Simulation summary

Within MACE-MPA-0 (machine-learned potential), CaBGeP (P4/nmm) is found to have an average volume per atom of 19 Å³/atom.
Experiment gives Ni2In (P63/mmc) at ambient pressure a volume of 12.97 Å³/atom (diffraction). Within MACE-MPA-0 (machine-learned potential), B82 Ni2In (10 GPa) is found to have an average volume per atom of 13 Å³/atom.
Within WC, Cd2ZnS2Se (I-4m2) (+0.5% (001) biaxial strain) is found to have an average volume per atom of 24 Å³/atom.
Within MACE-MPA-0 (machine-learned potential), Ba2ZrTiO6 (Pmm2) is found to have an average volume per atom of 15 Å³/atom.